When MgHg₂ZnS₄ (I4̄) is calculated with r2SCAN+rVV10, the volume is 23.1 Å³/atom. When Ag3SnAs7 (P21/m) is calculated with r2SCAN, the volume is 23.4 Å³/atom. When BiMoO₄ (Cmcm) is calculated with HSE06, the volume is 13.4 Å³/atom. We ran r2SCAN on HfNiGe (Pnma) and found that its volume is 15.1 Å³/atom. When YThAs2 (I41/amd) is calculated with r2SCAN+rVV10, the volume is 25.8 Å³/atom. We ran r2SCAN on Zr₅CuSn₃ (P6₃/mcm) and found that its volume is 21.1 Å³/atom. We ran r2SCAN on GeSe₂ (germanium(IV) selenide) (Fd3̄m) and found that its volume is 23.1 Å³/atom. When Nd2Ni2In (P4/mbm) is calculated with r2SCAN+rVV10, the volume is 21.2 Å³/atom. When wolframite nickel tungsten oxide is calculated with r2SCANh, the volume is 10.6 Å³/atom. Measurements on it find a volume of 10.65 Å³/atom (diffraction). When Tm₅Ti₃N₈ (R3̄m) is calculated with r2SCAN, the volume is 11.9 Å³/atom. We ran r2SCAN on Ca₄NiO₆ (R3̄c) and found that its volume is 12.0 Å³/atom. We ran r2SCAN on Ca₂RhCu₃ (R3̄m) and found that its volume is 16.8 Å³/atom. We ran r2SCAN+rVV10 on InGaAsP (R3m) and found that its volume is 24.0 Å³/atom. We ran r2SCAN+rVV10 on antiperovskite La₃PbC and found that its volume is 28.4 Å³/atom. When Li2InAlTe4 (I-4) is calculated with r2SCAN, the volume is 31.7 Å³/atom. When Ca₂Pd₂Ga (C2/c) is calculated with r2SCAN, the volume is 21.3 Å³/atom. When wurtzite InAs (P63mc) is calculated with r2SCAN+rVV10, the volume is 28.1 Å³/atom. In experiments on InAs (F-43m), the volume is 27.79 Å³/atom (diffraction). When ZrSnTe₄ (Cmc2₁) is calculated with r2SCAN, the volume is 33.7 Å³/atom. When Li2SnS3 (C2/c) is calculated with r2SCAN+rVV10, the volume is 18.0 Å³/atom. In experiments on it, the volume is 18.06 Å³/atom (296 K, diffraction). When BiWSbO₆ (C2) is calculated with r2SCAN, the volume is 14.1 Å³/atom. When Ca₂Al₂O₅ (C2A) (Ima2) is calculated with HSE06, the volume is 11.3 Å³/atom. When Nb₂As₄O₁₁ (P1̄) is calculated with r2SCAN, the volume is 14.8 Å³/atom. We ran r2SCAN+rVV10 on MgGa₂S₄ (magnesium gallium sulfide) (P3̄m1) and found that its volume is 20.6 Å³/atom. Measurements on MgGa2S4 (C2/c) find a volume of 20.81 Å³/atom (diffraction). We ran r2SCAN+rVV10 on La3NiCl3 (I4132) and found that its volume is 28.6 Å³/atom. When Ca₃Sc₄O₉ (R32) is calculated with r2SCAN, the volume is 12.9 Å³/atom. When RbCuTe3 (P-1) is calculated with HSE06, the volume is 34.0 Å³/atom. We ran HSE06 on ZrTaO₄ (C2/m) and found that its volume is 12.2 Å³/atom. We ran r2SCAN on Pd₅BiAs (P4/mmm) and found that its volume is 17.1 Å³/atom. We ran HSEsol on Ga₄SnSe₈ (R3m) and found that its volume is 22.9 Å³/atom. When Ge₂Te₃ (C2/m) is calculated with r2SCAN, the volume is 38.1 Å³/atom. We ran r2SCAN on Ba2Tl3Sn (P3m1) and found that its volume is 36.3 Å³/atom. We ran r2SCAN+rVV10 on YSc₂Te (Cmcm) and found that its volume is 25.4 Å³/atom.